antimony(III) sulfide, freestanding sheet, +2% uniaxial strain in its plane, at right angles to a shortest lattice vector, other dimensions held; GGA-PBEsol; effective mass of electrons: 0.21 m₀
TaNb (P4/nmm), P4/nmm order with 25% unlike pairs; GGA-PBE; theoretical electronic band gap: 0.0 eV
CsPt2Se3 (R-3m), at 2 GPa; PET-MAD-S 1.6 (machine-learned potential); volume: 27 Å³/atom
CdSiN2 (P-6m2); r2SCAN meta-GGA; theoretical electronic band gap: 0.0 eV
beta-TaNO; MS2; theoretical electronic band gap: 2.1 eV; vs lab value: band gap 2.29 eV
LiLa2FeO6 (R-3), +2.4% biaxial strain in the (0001) plane; HSE06 hybrid DFT; magnetic moment per atom: 0.3 μB/atom
ZrWS4 (P2/m); DFT-LDA (remark: doubtful: it includes the strain energy of another functional's geometry); ΔH_f: -1.1 eV per atom
LiBiO3 (R-3); r2SCAN+D4; effective mass of electrons: 0.39 m₀
BaSrHf2O6 (Cmmm), -0.75% uniaxial strain along [100]; GGA-PBE; theoretical electronic band gap: 3.6 eV
potassium metal (Fm-3m); GGA-PBE; N(E) within ~0.2 eV of E_F: 0.654 states/eV per atom; average electron speed at the Fermi level: 8.961 10⁵ m/s; total energy with respect to the body-centered cubic phase: 23.32 meV per atom
Al2PSb (P3m1); GGA-PBEsol; volume: 25 Å³/atom
VZn2Al (P4/mmm), -2% biaxial strain in the (100) plane; PET-MAD-S 1.6 (machine-learned potential) (remark: without LO-TO splitting); maximum zone-center phonon frequency (no LO-TO splitting): 360 cm⁻¹
MgCdZn2O4 (P3m1), +2% uniaxial strain along [11-20], other dimensions held; HSE06@PBE; theoretical electronic band gap: 1.9 eV
SnSSe, sheet; GGA-PBE (remark: doubtful); valence band maximum below the vacuum level: 5.5 eV
tetragonal zircon BiVO4 (I41/amd), +2.4% uniaxial strain along [110]; DFT-LDA; volume: 14 Å³/atom; vs lab value: unstrained BiVO4 (I41/amd): volume 14.63 Å³/atom (diffraction)
lanthanum nickel borocarbide (I4/mmm); GGA-PBE; volume: 12 Å³/atom